DFT results

SnPbS<sub>2</sub> (space group R-3m) was studied in DFT-HSE06, where its mean atomic volume equals 25.6 Å³/atom. Lu<sub>2</sub>InSn<sub>3</sub>O<sub>6</sub> (space group C2/m) was studied in DFT-HSE06, where its mean atomic volume equals 16.4 Å³/atom. Within rev-vdW-DF2, SrZrPd<sub>2</sub> (space group P4/mmm) (-1.5% biaxial strain in the (001) plane) is found to have a mean atomic volume of 21.7 Å³/atom. Within r²SCAN+D4, zinc-blende ZnS (space group F-43m) (-1% uniaxial strain along [001]) is found to have a mean atomic volume of 19.3 Å³/atom. In the lab, unstrained ZnS (F-43m) shows a volume of 19.84 Å³/atom (diffraction). Cd2ZnS3 (space group P3m1) was studied in r²SCAN+SOC, where its mean atomic volume equals 23.4 Å³/atom. Within vdW-DF2, YHfPtPd (space group F-43m) is found to have a mean atomic volume of 21.2 Å³/atom. Within MACE-MPA-0 (machine-learned potential), TaP<sub>2</sub> (space group P-1) is found to have a mean atomic volume of 16.0 Å³/atom. Within rev-vdW-DF2, HfZr<sub>2</sub>TaN<sub>4</sub> (space group P3m1) is found to have a mean atomic volume of 11.5 Å³/atom. Within AM05, Sr<sub>4</sub>ZnIn (space group P4/mmm) is found to have a mean atomic volume of 36.6 Å³/atom. Rh<sub>4</sub>As<sub>4</sub>SO<sub>3</sub> (space group Cm) was studied in r²SCAN+D3(BJ)-ATM, where its mean atomic volume equals 14.5 Å³/atom. Within DFT-PBEsol, MgSnN<sub>2</sub> (space group I-42d) is found to have a mean atomic volume of 14.0 Å³/atom. Within r²SCAN+rVV10, GeS<sub>2</sub> (space group Ibam) is found to have a mean atomic volume of 25.7 Å³/atom. In the lab, GeS2 (I-42d) shows a volume of 22.88 Å³/atom (diffraction). Within vdW-DF-cx, 2H-MoTe2 (space group P63/mmc) is found to have a mean atomic volume of 25.1 Å³/atom. In experiments on it, the volume is 24.96 Å³/atom (diffraction). Within DFT-PBEsol, BaB<sub>2</sub>HfO<sub>6</sub> (space group R-3c) is found to have a mean atomic volume of 12.9 Å³/atom. As measured, BaB2HfO6 (R3c) has a volume of 13.00 Å³/atom (295 K, diffraction). Within DFT-HSE06, MgAu<sub>2</sub>SnSSe<sub>3</sub> (space group Cm) is found to have a mean atomic volume of 26.1 Å³/atom. HfRuAl<sub>2</sub> (space group I-4m2) was studied in PET-MAD-S 1.6 (machine-learned potential), where its mean atomic volume equals 15.7 Å³/atom. Within DFT-r2SCAN, Au<sub>4</sub>Pd<sub>3</sub> (space group I4/mmm) is found to have a mean atomic volume of 16.4 Å³/atom. Within DFT-HSE06, LaCuNiP<sub>2</sub> (space group I-4m2) (remark: doubtful: it relaxed to a cell whose proportions differ from the given one's by over 8%) is found to have a mean atomic volume of 15.7 Å³/atom. Within DFT-PBEsol, TaNbWSi<sub>6</sub> (space group Fmm2) is found to have a mean atomic volume of 14.1 Å³/atom. CdCu<sub>2</sub>SiSe<sub>4</sub> (space group I-42m) was studied in DFT (LDA), where its mean atomic volume equals 21.3 Å³/atom. Within r²SCAN+D4+SOC, LaLu<sub>3</sub>S<sub>4</sub>TeSe (space group P1) is found to have a mean atomic volume of 28.5 Å³/atom. H3SBr (space group R3m) (+1.5% uniaxial strain along [1-100]) was studied in PBEsol+D4, where its mean atomic volume equals 14.3 Å³/atom. Within DFT-HSE06, Na<sub>3</sub>Ca<sub>3</sub>AsSb<sub>2</sub> (space group P-62m) is found to have a mean atomic volume of 27.5 Å³/atom. Within optB88-vdW, PbGe2 (space group Imm2) is found to have a mean atomic volume of 30.4 Å³/atom. Within PET-OMAD-S (machine-learned potential), Mg<sub>2</sub>Pd<sub>2</sub>Al (space group Immm) (+0.5% uniaxial strain along [001]) is found to have a mean atomic volume of 17.3 Å³/atom. TaPtSi (space group Pnma) was studied in DFT-r2SCAN, where its mean atomic volume equals 15.1 Å³/atom. H<sub>2</sub>I<sub>3</sub> (space group Fdd2) was studied in rVV10, where its mean atomic volume equals 30.2 Å³/atom. Within DFT-HSE06, XA-type Mn<sub>2</sub>FeAl (remark: doubtful) is found to have a mean atomic volume of 15.3 Å³/atom. Within DFT-HSE06, Na<sub>4</sub>H<sub>2</sub>O<sub>2</sub>BrCl (space group Pm) is found to have a mean atomic volume of 16.3 Å³/atom. Rb<sub>2</sub>TlInBr<sub>4</sub> (space group P2/m) was studied in rMS-RPBEl, where its mean atomic volume equals 43.9 Å³/atom. H<sub>2</sub>HgF<sub>4</sub> (space group C2/m) was studied in optB88-vdW, where its mean atomic volume equals 11.2 Å³/atom. Within PET-OMat-S (machine-learned potential), TiAg (space group Pmma) is found to have a mean atomic volume of 17.3 Å³/atom. Measurements on TiAg (P4/mmm) find a volume of 17.17 Å³/atom (diffraction).